First-principles data

Task: estimate the DFT-PBE result for cubic TiS2 in Fd-3m (+1.5% biaxial strain in the (001) plane).
Answer: volume 20.0 Å³/atom
When unstrained TiS2 (C2/m) is measured, the volume is 39.12 Å³/atom (diffraction).

Q: What does DFT-PBE give for Sr2ZrSnO6 in P4/mmm, No. 123?
A: The volume is 14.4 Å³/atom.

Task: estimate the RPBE result for ZrSi2O6 in C2, No. 5 (+2% [100] uniaxial strain, lateral dimensions fixed).
Answer: hole mass (harmonic mean over directions) 3.098 m_e, energy relative to the unstrained cell 1.796 meV/atom and uniaxial stress, positive in tension 1.790 GPa

Q: What does DFT (r2SCAN) give for tungsten mononitride in P63/mmc, No. 194 ((0001)-plane biaxial strain: +1.5%)?
A: The volume is 10.3 Å³/atom.
In the lab, unstrained WN (P-6m2) shows a volume of 10.23 Å³/atom (diffraction).

Q: What does PET-OMat-S (machine-learned potential) give for Te2SeO9 in P-3m1, No. 164 (at 4 GPa)?
A: The volume is 13.1 Å³/atom.

Q: What does DFT-PBEsol give for Al7P4As3 in Cm, No. 8?
A: The mean distance from the Al site to its 4 nearest neighbours is 2.408 Å.

Task: estimate the DFT-PBEsol result for SrCdO2 in P4/mmm.
Answer: density of states within about 0.2 eV of the Fermi level 0.104 states/eV per atom, shear modulus (Hill average) 38.11 GPa, Young's modulus (Hill average) 100.5 GPa, elastic constant C11 227.8 GPa, elastic constant C12 134.3 GPa and elastic constant C13 15.99 GPa

Task: estimate the DFT-PBEsol result for Ga4Al4N7P in Cm, No. 8 ((010)-plane biaxial strain: -1.2%).
Answer: longest distance from Ga to its first shell of neighbours 2.175 Å and strain normal to the (010) plane 0.835 %